rhombohedral Cd2Mg5S4Se3 (R3m) by PET-OMat-S (machine-learned potential) -> shear modulus (Hill average) 17.62 GPa, Young's modulus (Hill average) 47.26 GPa, elastic constant C11 77.82 GPa, elastic constant C12 37.84 GPa, elastic constant C13 32.86 GPa, elastic constant C33 84.14 GPa
monoclinic C7H3F2N (P21/m) by PET-OMat-S+D3(BJ) (machine-learned potential) -> volume 11.8 Å³ per atom; vs observed: volume 11.80 Å³/atom (172 K, diffraction)
Hf2Pt6B (Fm-3m) by r2SCAN meta-GGA -> calculated band gap 0.00 eV
rhombohedral Ga5Al2P3Sb4 (R3m), (0001)-plane biaxial strain: +3% by r2SCAN meta-GGA -> strain normal to the (0001) plane -1.296 %
tetragonal AlHf2NbO8 (I-4m2), (001)-plane biaxial strain: -1.6% by DFT (PBEsol) -> median energy of the optical transitions 8.123 eV, energy relative to the unstrained cell 7.572 meV/atom, mean in-plane stress, positive in tension -6.194 GPa
Sc2Al3SiGe (P1) by r²SCAN+D3(BJ) -> density of states within about 0.4 eV of the Fermi level 0.283 states/eV per atom
cubic Mn6RuPd (Pm-3) by r2SCAN meta-GGA (remark: not the ground state; doubtful) -> density of states within about 0.2 eV of the Fermi level 0.961 states/eV per atom, spin polarisation near the Fermi level -19.78 %, largest spin moment on one atom 3.716 μB
tetragonal UFe4Si4 (I4/m), (001)-plane biaxial strain: +1.2% by HISS (remark: not the ground state) -> calculated band gap 0.00 eV
hexagonal manganous oxide (P63mc) by DFT (PBEsol) -> density of states within about 0.2 eV of the Fermi level 0.262 states/eV per atom, spin polarisation near the Fermi level -24.11 %, largest spin moment on one atom 4.406 μB; vs observed: MnO (Fm-3m): ordered moment 4.61 μB (for Mn, at 2 K, by neutron diffraction, on a powder)
Cu2GeSe3 (Cmc21), -1% biaxial strain in the (010) plane by N12-SX -> calculated smallest direct gap 0.936 eV; vs observed: unstrained Cu2GeSe3 (Imm2): band gap 0.8 eV (thermal gap)
monoclinic GeSi7 (Cm), (010)-plane biaxial strain: +1.6% by r2SCAN meta-GGA -> electron effective mass 0.27 electron masses
orthorhombic AgCu2 (Cmcm) by r2SCAN meta-GGA -> volume 13.5 Å³ per atom
tetragonal NbRu5CoAl5 (I-4m2), P = 6 GPa by r²SCAN+rVV10 -> volume 13.0 Å³ per atom
B1 cadmium monoxide by SevenNet-l3i5 (machine-learned potential) -> shear modulus (Hill average) 42.17 GPa, Young's modulus (Hill average) 113.9 GPa, energy relative to the wurtzite structure -7.24 meV/atom, Poisson's ratio (Hill average) 0.351, longitudinal speed of sound in a polycrystal 4.859 km/s, transverse speed of sound in a polycrystal 2.328 km/s
orthorhombic Cs2BaTe2 (Ibam) by r2SCAN meta-GGA -> volume 58.3 Å³ per atom
Y2Cu4Sb5 (I4/mmm) by DFT-LDA -> density of states within about 0.4 eV of the Fermi level 0.302 states/eV per atom
monoclinic hexasodium disilicate (C2/m) by r2SCAN meta-GGA -> mean distance from the Na site to its first shell of neighbours 2.280 Å
monoclinic CaRu2S5O (Cm), uniaxially strained by +2% along [100], zero transverse strain by PBEsol+DMFT -> largest lasting moment of a d shell in the paramagnet 0.220 μB, largest instantaneous moment of a d shell 1.446 μB, mass enhancement of the quasiparticles 1.285
Mn3Cu2IrSi6 (C2/m) by HSE06 hybrid DFT -> bulk modulus 219 GPa
HfZr2Se6 (P-31c), +1% biaxial strain in the (0001) plane by rev-vdW-DF2 (remark: doubtful: the gap is so narrow that the bands may be inverted) -> electron effective mass 0.47 electron masses
tetragonal ZrIr2Au (P4/mmm) by r2SCAN meta-GGA -> formation energy -0.63 eV per atom
LiS2 (Pa-3) by r2SCAN meta-GGA -> density 2.130 g/cm³, mean distance to the nearest neighbour 2.185 Å, lattice constant a 6.052 Å, mean distance from the S site to its first shell of neighbours 1.987 Å
HgInSb (C2/m) by WC -> density of states within about 0.2 eV of the Fermi level 0.359 states/eV per atom
triclinic C14H14N4O6 (P-1), P = 2 GPa by rVV10 -> electron effective mass 3.33 electron masses
monoclinic HfNbSiGe (P21/m) by r2SCAN meta-GGA -> mean distance from the Nb site to its 7 nearest neighbours 2.704 Å
orthorhombic barium magnesium tetrafluoride (Cmcm), +3% [010] uniaxial strain by HSE06+BSE -> binding energy of the lowest direct exciton 1.477 eV, energy of the lowest bright exciton 7.758 eV, refractive index at 589 nm with excitons 1.532; vs observed: unstrained BaMgF4 (Cmc21): refractive index 1.448 (single crystal, at 644.025 nm, least principal value, 295 K)
orthorhombic monochlorogermane (Cmc21), P = 2 GPa by HSE06+D3 -> longest distance from Ge to its first shell of neighbours 1.509 Å, change in volume -16.90 %
orthorhombic WMoPt2 (Cmmm) by SevenNet-l3i5 (machine-learned potential) -> formation energy -0.26 eV per atom
rhombohedral SiNH6F (R3m), P = 0.5 GPa by rev-vdW-DF2 -> median energy of the optical transitions 9.867 eV
tetragonal NbAu4 (I4/m) by PET-OMat-S (machine-learned potential) -> bulk modulus 148 GPa
monoclinic MnBSi (P21/m) by PBEsol+DMFT -> largest lasting moment of a d shell in the paramagnet 0.150 μB, largest instantaneous moment of a d shell 1.838 μB, mass enhancement of the quasiparticles 1.287
TiCoGe (Pnma) by N12 -> formation energy -0.80 eV per atom